Computed values

When trigonal ZrHfCN [P3m1] (m/n superlattice, m = 2, n = 2) is calculated with PET-MAD-S 1.6 (machine-learned potential), the volume is 12.4 Å³ per atom.

We ran PW91 on tetragonal CdMg₂As₂ [P-4m2] and found that its volume is 22.1 Å³ per atom.

When orthorhombic ordered In₀.₅Al₀.₅As₀.₂₅Sb₀.₇₅ [Pmm2] is calculated with PBE, the volume is 31.4 Å³ per atom.

When monoclinic Zn₃Hg₂CdSe₆ [Cm] is calculated with r2SCAN, the volume is 25.9 Å³ per atom.

When tetragonal ordered In₀.₂₅Ga₀.₂₅Al₀.₅N [I-4] (m/n superlattice, m = 3, n = 3) is calculated with PBE, the volume is 12.1 Å³ per atom.

We ran PBEsol on tetragonal ordered NaAgTe₀.₅Se₀.₅ [P4/nmm] (m/n superlattice, m = 2, n = 2) and found that its volume is 23.0 Å³ per atom.

We ran PET-OMat-S (machine-learned potential) on CuPt-ordered Ga2PAs [R3m] and found that its volume is 22.3 Å³ per atom.

When hexagonal MoN [P6₃/mmc] is calculated with PET-OMat-S (machine-learned potential), the volume is 10.1 Å³ per atom. Experiment gives MoN (P63mc) a volume of 10.01 Å³/atom (diffraction).

When Cd2MnNiO4 [P3m1] (1 + 1 superlattice) is calculated with MACE-MPA-0 (machine-learned potential) (remark: not the ground state), the volume is 15.0 Å³ per atom.

We ran PBE+D3(BJ) on Hf2S2TeSe [P3m1] (3 + 3 superlattice) and found that its volume is 23.9 Å³ per atom.

When orthorhombic ordered TiZrSi₀.₅Ge₀.₅ [Amm2] (m/n superlattice, m = 1, n = 1) is calculated with PBEsol, the volume is 17.6 Å³ per atom.

When trigonal ordered Zr₀.₅Ti₀.₅Se₂ [P-3m1] (m/n superlattice, m = 1, n = 1) is calculated with LDA, the volume is 22.0 Å³ per atom. Experimentally, Zr0.5Ti0.5Se2 (P2/m) has a volume of 23.13 Å³/atom (diffraction).

We ran PBEsol on Cs2Sn2IBr4Cl [P4/mmm] (1 + 1 superlattice) and found that its volume is 39.1 Å³ per atom.

When orthorhombic GaVScAs [Pmn2₁] is calculated with PET-OMAD-S (machine-learned potential), the volume is 16.1 Å³ per atom.

We ran PBEsol on orthorhombic ordered Mo₀.₅W₀.₅GeSi [Aem2] (m/n superlattice, m = 2, n = 2) and found that its volume is 14.1 Å³ per atom.

We ran EAM (force field) on alpha-Ti [P6₃/mmc] and found that its volume is 17.9 Å³ per atom. In the lab, it shows a volume of 17.66 Å³/atom (diffraction).

We ran PBEsol on orthorhombic ReNb₂ [Fmmm] and found that its volume is 16.4 Å³ per atom.

We ran PET-OMat-S (machine-learned potential) on Ni2GeSi [Pmc21] and found that its volume is 12.9 Å³ per atom.

When tetragonal GdGeSn [I-4m2] is calculated with MACE-MPA-0 (machine-learned potential), the volume is 25.7 Å³ per atom.

When MnP-type PdGe [Pnma] is calculated with PBEsol, the volume is 15.8 Å³ per atom. In the lab, PdGe (Pnma) shows a volume of 15.75 Å³/atom (diffraction).

We ran r2SCAN on ZrMoGe2Si2 [Amm2] and found that its volume is 15.7 Å³ per atom.

We ran PET-OMat-S (machine-learned potential) on D0a Ni₃Nb and found that its volume is 12.4 Å³ per atom. In experiments on it, the volume is 12.32 Å³/atom (diffraction).

When tetragonal ordered Mg₂Si₀.₅Ge₀.₅ [P4/nmm] (m/n superlattice, m = 2, n = 2) is calculated with r2SCAN, the volume is 21.2 Å³ per atom.

We ran rigid-ion Morse (force field) on anatase (TiO₂) and found that its volume is 11.4 Å³ per atom. When it is measured, the volume is 11.37 Å³/atom (298 K, diffraction).

We ran PBE on tetragonal Mg₂AuNi [P4/mmm] and found that its volume is 16.1 Å³ per atom.

We ran PBE on monoclinic ordered Mg₀.₂₅Zn₀.₂₅Cd₀.₅Se [Pc] (m/n superlattice, m = 2, n = 2) and found that its volume is 27.5 Å³ per atom.

When trigonal ordered GaAl₀.₅In₀.₅NAs [P3m1] (m/n superlattice, m = 2, n = 2) is calculated with PBE, the volume is 18.4 Å³ per atom.

We ran PBEsol on trigonal ordered Al₀.₅Ga₀.₅As [P3m1] (m/n superlattice, m = 1, n = 1) (remark: doubtful) and found that its volume is 23.0 Å³ per atom.

When Ga2ScAlAs4 [Pm] (1 + 1 superlattice) is calculated with PBE, the volume is 25.2 Å³ per atom.

We ran PBE on InAlSbAs [Pmm2] and found that its volume is 29.7 Å³ per atom.

We ran PBEsol on trigonal ordered Al₀.₅Ga₀.₅N [P3m1] (m/n superlattice, m = 3, n = 3) and found that its volume is 10.9 Å³ per atom.

When orthorhombic SnCu₂Ag [Pmm2] is calculated with MACE-MPA-0 (machine-learned potential), the volume is 16.2 Å³ per atom.